First-principles data

Q: What does r²SCAN give for Ca4Cu4SbAs3 (I4mm)?
A: The a is 5.994 Å, the lattice parameter c is 13.57 Å, the crystallographic density Dx is 5.184 g/cm3, the mean nearest-neighbour (NN) spacing is 2.720 Å, the shortest Ca–X distance (X in the first shell) is 2.902 Å and the longest Ca–neighbour distance in the first coordination sphere is 3.424 Å.

Task: estimate the SevenNet-l3i5 (machine-learned potential) result for NdTeSe2O (P4/nmm).
Answer: softest optical mode frequency at q = 0 (negative if unstable) 30.61 cm⁻¹

Q: What does RPA@r2SCAN give for AlAsSiS (P3m1)?
A: The E_form is -0.6 eV per atom.

Task: estimate the r2SCAN+D3(BJ) result for InSbS3 (Cmc21) (in the unit cell of InAsS3).
Answer: softest optical mode frequency at q = 0 (negative if unstable) 46.40 cm⁻¹

In the lab, Fe4N (Pm-3m) shows an ordered moment of 2 μB (perovskite type, for Fe, Fe(f) site).
Task: estimate the HSE06 result for gamma′-Fe4N (Pm-3m).
Answer: average DOS within approximately ±0.4 eV of the Fermi level 0.310 states/eV per atom, spin polarisation in the vicinity of the Fermi level -75.62 % and maximum local spin moment 3.127 μ_B

Task: estimate the GGA-PBEsol result for MgB2GeO6 (R-3).
Answer: V/N 9 Å3/atom

Task: estimate the LAK result for ZnCd4S2Te3 (R3m).
Answer: calculated energy band gap 0.7 eV

Task: estimate the r²SCAN result for the indium gallium aluminum oxide In2GaAlO6 (P-6m2) (ε_biax = +0.8% in the (0001) plane).
Answer: strain perpendicular to the (0001) plane -0.732 %

Task: estimate the GGA-PBEsol result for P2Te5 (Fdd2) (remark: without LO-TO splitting).
Answer: highest Γ-point phonon frequency 306 cm⁻¹

Task: estimate the LDA result for Cd4SSeTe2 (P-42m) (shear strain of +4.5% between the [001] and [100] directions).
Answer: strain energy per atom 3.895 meV/atom and σ_shear 0.941 GPa

Q: What does PET-MAD-S 1.6 (machine-learned potential) give for LiK2BiF6 (R-3)?
A: The V/N is 15 Å3/atom.

As measured, unstrained BaTiO3 (Amm2) has a highest zone-centre phonon of 532 cm⁻¹ (Raman scattering).
Task: estimate the r²SCAN result for orthorhombic BaTiO3 (shear strain of +4.5% between the [010] and [001] directions) (remark: without LO-TO splitting).
Answer: highest Γ-point phonon frequency 563 cm⁻¹

Task: estimate the HSE06 result for Ag2Ga2STe3 (C2) (at 1.5 GPa).
Answer: longest Ga–neighbour distance in the first coordination sphere 2.618 Å and ΔV/V0 -2.912 %

Task: estimate the r²SCAN result for Mg2Zn2Se3Te (Pm).
Answer: crystallographic density Dx 4.335 g/cm3, mean nearest-neighbour (NN) spacing 2.508 Å, a 6.844 Å, b 4.195 Å, lattice parameter c 7.255 Å and cell angle beta (conventional cell) 90.01 °

Task: estimate the GGA-PBEsol result for AgPdSn intermetallic (Cm) (in the unit cell of AgInSn).
Answer: average DOS within approximately ±0.2 eV of the Fermi level 0.493 states/eV per atom, Fermi-surface average of vF 5.924 10⁵ m/s, directionally averaged bare plasma frequency 5.202 eV and orientationally averaged ρλ figure of merit 13.60 10⁻¹⁶ Ω m²

Q: What does r²SCAN give for C15 TaV2 (Fd-3m) (-2% uniaxial strain along [110])?
A: The crystallographic density Dx is 10.52 g/cm3, the mean nearest-neighbour (NN) spacing is 2.627 Å, the shortest V–X distance (X in the first shell) is 2.460 Å, the longest V–neighbour distance in the first coordination sphere is 2.537 Å and the mean lateral strain ε_lat is 0.882 %.

Task: estimate the PET-OMat-S (machine-learned potential) result for the palladium germanide Pd4Ge (Cmmm).
Answer: softest optical mode frequency at q = 0 (negative if unstable) 96.08 cm⁻¹

Task: estimate the GGA-PBEsol result for CdZn2S2Se (Imm2) (remark: without LO-TO splitting).
Answer: highest Γ-point phonon frequency 314 cm⁻¹

Q: What does optB88-vdW give for the barium magnesium oxide Ba3MgO (Pm-3m) (ε_biax = +2% in the (001) plane)?
A: The average DOS within approximately ±0.2 eV of the Fermi level is 0.959 states/eV per atom, the strain energy per atom is 1.988 meV/atom and the average in-plane stress (tensile positive) is 0.530 GPa.

Q: What does HISS give for CaY2Au3 intermetallic (P4/mmm)?
A: The calculated energy band gap is 0.0 eV.

Q: What does r²SCAN give for the calcium indium lead bromide CaIn2PbBr6 (R3) (uniaxial [0001] strain of -1.5%)?
A: The strain energy per atom is 0.240 meV/atom and the uniaxial stress (+ tensile, − compressive) is -0.146 GPa.

Task: estimate the r²SCAN result for WRuAl2 intermetallic (I4/mmm).
Answer: average DOS within approximately ±0.2 eV of the Fermi level 0.663 states/eV per atom, Fermi-surface average of vF 5.622 10⁵ m/s, directionally averaged bare plasma frequency 6.490 eV, free-carrier plasma energy in the ab plane 6.623 eV, unscreened plasma frequency along c 6.217 eV and orientationally averaged ρλ figure of merit 7.233 10⁻¹⁶ Ω m²

Q: What does HSE06 give for chalcopyrite CuGaTe2 (uniaxial [110] strain of -3%)?
A: The mean lateral strain ε_lat is 0.800 %.

Q: What does GGA-PBEsol give for the calcium aluminum telluride CaAl2Te4 (Cccm)?
A: The softest optical mode frequency at q = 0 (negative if unstable) is 33.92 cm⁻¹, the average lattice thermal conductivity at 300 K is 1.371 W/(m K) and the direction-averaged lattice contribution to the thermal conductivity at 300 K with every element isotopically pure is 1.382 W/(m K).

Q: What does HSE06 give for La2O2Se (I4/mmm)?
A: The calculated energy band gap is 3.5 eV.

Task: estimate the GGA-PBEsol result for the hafnium oxide Hf2O (Pnnm).
Answer: electron-phonon coupling constant λ 0.237 and electronic MFP λe (T = 300 K) 9.014 nm

Q: What does GGA-PBEsol give for ordered Ge0.125Si0.875 (R3)?
A: The V/N is 18 Å3/atom.

Q: What does optB88-vdW give for SrAuSF (P4/nmm)?
A: The softest optical mode frequency at q = 0 (negative if unstable) is -118.9 cm⁻¹.

Q: What does r2SCAN+D3(BJ) give for KRbNa2Cd2Te4 (C222)?
A: The harmonic mean of the directional hole effective masses is 0.433 mₑ and the maximum phonon frequency at Γ (simulation cell) is 224.2 cm⁻¹.

Task: estimate the PET-OMAD-S+D3(BJ) (machine-learned potential) result for BaCaZnBi2 intermetallic (Cmc21).
Answer: E_form -0.8 eV per atom

Q: What does GGA-PBEsol give for MgPd3Ag2 (P-3m1)?
A: The E_form is -0.3 eV per atom.

Q: What does HSE06 give for AuAg2Sn intermetallic (P4/mmm)?
A: The average DOS within approximately ±0.2 eV of the Fermi level is 0.261 states/eV per atom, the Fermi-surface average of vF is 12.67 10⁵ m/s, the isotropic shear modulus μ (Hill approximation) is 21.64 GPa, the isotropic Young's modulus in the Voigt–Reuss–Hill (VRH) scheme is 59.99 GPa, the elastic constant C11 is 113.2 GPa and the elastic constant C12 is 93.46 GPa.